DFT results

Fe2GaP (P21) by MACE-MPA-0 (machine-learned potential) -> volume 11.6 Å³ per atom
Bi2Sb4Se2Te7 (C2/m) by LDA -> volume 30.8 Å³ per atom
Sn5SiGe6 (P31m) by PBE -> volume 28.4 Å³ per atom
SnSiGe2 (Pmm2), under an applied pressure of 3 GPa by GFN1-xTB (tight binding) -> volume 24.6 Å³ per atom
GeSnO2 (Pma2) by rev-vdW-DF2 -> volume 16.7 Å³ per atom
cobalt diiodide (R-3m), under an applied pressure of 3 GPa by LDA -> volume 23.8 Å³ per atom
Na2Ca2SbAs (Pmm2) by MACE-MPA-0 (machine-learned potential) (remark: doubtful: it relaxed to a cell whose proportions differ from the given one's by over 8%) -> volume 27.3 Å³ per atom
BaSb2 (Pa-3) by PBE+D3(BJ) -> volume 44.4 Å³ per atom; vs expt.: BaSb2 (P21/m): volume = 35.13 Å³/atom (diffraction)
BaCaSn2O6 (P4/mmm) by MACE-MPA-0+D3(BJ) (machine-learned potential) -> volume 13.8 Å³ per atom
Mg4SSeTe2 (Pm), Pm ordering, 62% unlike pairs by PET-OMAD-S (machine-learned potential) -> volume 28.5 Å³ per atom
Al3Ga2As3Sb2 (R3m) by r²SCAN -> volume 25.3 Å³ per atom
PdCo (P-3m1), -2% biaxial strain in the (0001) plane by PBE (remark: not the ground state) -> volume 13.0 Å³ per atom
Hf2TiTe6 (P-3m1) by rev-vdW-DF2 -> volume 28.6 Å³ per atom
barium metastannate (Pm-3m), under an applied pressure of 8 GPa by rigid-ion Morse (force field) -> volume 13.4 Å³ per atom; vs expt.: BaSnO3 (Pm-3m) at ambient pressure: volume = 13.87 Å³/atom (diffraction)
WTiO4 (Cmmm), [010] axis strained uniaxially by +2% by PBEsol -> volume 10.9 Å³ per atom
HfTiC (R3m) by PBE -> volume 14.8 Å³ per atom
In2ClI (Amm2), [010] axis strained uniaxially by +1.5% by rev-vdW-DF2 -> volume 33.8 Å³ per atom
NiCuSn3 (P3m1) by PET-OMat-S (machine-learned potential) -> volume 20.6 Å³ per atom
LiFeNbO4 (Imma), FM by PBE -> volume 11.5 Å³ per atom
YOs3AlSi (P63/mmc) by MACE-MPA-0 (machine-learned potential) -> volume 16.6 Å³ per atom
tetrairon mononitride (Pm-3m), [001] axis strained uniaxially by +1% by rSCAN (remark: doubtful) -> volume 10.9 Å³ per atom; vs expt.: unstrained Fe4N (P-43m): volume = 10.89 Å³/atom (diffraction)
Ge2Si5C5 (Cm), under an applied pressure of 3 GPa by PBE -> volume 12.8 Å³ per atom
Sr2VSi3 (Fddd) by PBE -> volume 24.6 Å³ per atom
Ag (Fm-3m) by RPBE -> volume 18.8 Å³ per atom; vs expt.: volume = 16.87 Å³/atom (diffraction)
IrRhCu6 (P-6m2), at 8 GPa by PBEsol -> volume 11.7 Å³ per atom
Ag3Cu5O4 (C2) by r²SCAN -> volume 14.8 Å³ per atom
CaHfMn4Si4 (C2/m) by PET-OMat-S (machine-learned potential) -> volume 15.0 Å³ per atom
PtPdSi2 (P21/m), [100] axis strained uniaxially by -0.5% by PET-OMat-S (machine-learned potential) -> volume 15.2 Å³ per atom
HfGeSi4O12 (C2), at 3 GPa by PBEsol -> volume 12.8 Å³ per atom
KMo3S3 (P63/m), biaxially strained by -1.5% in the (0001) plane by PBE -> volume 21.6 Å³ per atom
SnSi5 (P3m1) by PET-OMat-S (machine-learned potential) -> volume 22.7 Å³ per atom
cubic caesium lead bromide, [110] axis strained uniaxially by -2.4% by CHGNet 0.3.0 (machine-learned potential) -> volume 43.7 Å³ per atom; vs expt.: unstrained CsPbBr3 (Pm-3m): volume = 40.45 Å³/atom (diffraction)